DFT results

formula; space group; system; functional; remark; result; measured
MgTi4C2N3; R-3m, No. 166; -; DFT (r2SCAN); -; heat of formation -1.41 eV atom⁻¹; -
Cu2Cd3Ge4S12; I-4, No. 82; (100) face; DFT (r2SCAN); -; γ_surf 0.81 J/m2; -
Sr4SiTeSe; Cc, No. 9; -; r²SCAN+rVV10; -; "crystallographic density D_x 4.32 g/cm³; formation energy with respect to competing phases 64 meV per atom; cohesive energy E_c 3.95 eV atom⁻¹"; -
Cu2SiSeS2; Cmc21; interstitial H; the study of a defect in HSE06 (with r²SCAN's lattice and size correction); -; "donor level below the CBM (HSE06) 1.47 eV; HSE06 acceptor ionisation energy of the defect, measured from the top of the valence band 0.84 eV; deepest defect energy level above the VBM or below the CBM, whichever is closer (DFT-HSE06) 0.84 eV; HSE06 ΔE_form(H_i, q = +1) at the top of the valence band with the chemical potential taken from H2 gas 1.03 eV"; -
AgAu2TaTe4; P-42m, No. 111; (100) face; r²SCAN+rVV10; -; γ_surf 0.43 J/m2; -
zinc blende AlN; -; -; DFT (r2SCAN); -; heat of formation -1.62 eV atom⁻¹; AlN (P63mc): formation enthalpy = -76.5 kcal/mol (298 K)
Mg15Te4Se11; P3m1, No. 156; (11-22) face; DFT (r2SCAN); -; γ_surf 0.54 J/m2; -
Ta2S; P4/nmm, No. 129; -; r²SCAN+D4; -; volume per atom 17.1 Å³ per atom; Ta2S (Pbcm): volume = 17.35 Å³/atom (diffraction)
CsSc4B6O2; R-3m; -; r²SCAN+rVV10; -; "shear elastic modulus 119 GPa; E 284 GPa"; -
dreyerite (BiVO4); -; neutral vanadium monovacancy (v_{V}); r²SCANh; -; change in total cell magnetization due to one vacancy 1 Bohr magnetons; -
Ti3SiC; Cmcm; (130) surface; DFT (r2SCAN); on (130), next to Si and Ti; r2SCAN dissociative adsorption energy of H2 (adjacent fragments) -1.69 eV; -
BaReO3; Pm-3m, No. 221; -; hybrid DFT (HSE06); -; calculated band-gap energy 2.55 eV; -
ScSe3; P21/m; -; rev-vdW-DF2; -; net spin moment 0.00 μ_B/atom; -
SrNb2O4; Pmm2, No. 25; -; hybrid DFT (HSE06); -; calculated band-gap energy 1.84 eV; -
K3NaZn12O14; Pm, No. 6; -; r²SCAN+rVV10; -; volume per atom 12.7 Å³ per atom; -
Ti2V3CrB2C4; Pmmn; -; DFT (r2SCAN); -; bulk elastic modulus 290 GPa; -
LiCu4Mg9BeGa5Te20; I-4, No. 82; -; hybrid DFT (HSE06); -; calculated electronic band gap E_g with SOC included 1.87 eV; -
NbV2O6; Pmn2_1, No. 31; (011) face; DFT (r2SCAN); -; γ_surf 0.83 J/m2; -
Sr2YS3; P6_3/mmc, No. 194; -; r²SCAN+rVV10; -; volume per atom 24.8 Å³ per atom; -
SrLaNiSn; Pnma, No. 62; (101) face; RPBE; -; N adsorption energy (RPBE) -2.18 eV; -
LaTa5O14; Pmma, No. 51; -; DFT (r2SCAN); -; heat of formation -3.24 eV atom⁻¹; -
Na3As; Cmcm; -; r²SCAN+rVV10; -; "crystallographic density D_x 2.38 g/cm³; cohesive energy E_c 2.03 eV atom⁻¹"; Na3As (P63/mmc): density = 2.36 g/cm³
YPaO4; I41/amd; -; DFT (r2SCAN); -; clamped-ion permittivity ε_∞ computed with the r2SCAN functional 5.01; -
HgIn2SnS6; I4_1/amd, No. 141; -; r²SCAN+rVV10; -; "shear elastic modulus 21 GPa; E 57 GPa"; -
HfNiB; Pnma, No. 62; -; DFT (r2SCAN); -; "crystallographic density D_x 11.57 g/cm³; formation energy with respect to competing phases 151 meV per atom; cohesive energy E_c 6.37 eV atom⁻¹; density of states at the Fermi level 0.82 per eV per atom"; -
Y2Bi12PtRuO24; R-3, No. 148; -; hybrid DFT (HSE06); -; calculated band-gap energy 1.90 eV; -
CsLa3SnTe3; Pm-3m, No. 221; -; r²SCAN+rVV10; -; calculated band-gap energy 0.00 eV; -
Ti3S4; P63/m; -; DFT (r2SCAN); -; net spin moment 0.00 μ_B/atom; -
Pt2ZnGa; P4/mmm, No. 123; -; DFT (r2SCAN); -; "crystallographic density D_x 15.12 g/cm³; formation energy with respect to competing phases 59 meV per atom; cohesive energy E_c 4.51 eV atom⁻¹; density of states at the Fermi level 0.21 per eV per atom"; -
VCoP; Pnma; -; DFT (r2SCAN); -; minimum site-exchange energy of two unlike atoms 2.25 eV; -
ZnSe; Pbam, No. 55; -; r²SCAN+rVV10; -; "area-weighted mean surface energy from the Wulff construction 0.53 J/m2; equilibrium morphology flatness 1.15; elongation of the equilibrium morphology 1.22; formation energy ΔE_f for a 5 nm crystallite -0.707 eV atom⁻¹"; ZnSe (F-43m): surface energy = 0.6 J/m² ((110) face, fracture energy, fracture experiments)
Ca7Ta16TeO48; I-42m, No. 121; -; r²SCANh; -; volume per atom 12.9 Å³ per atom; -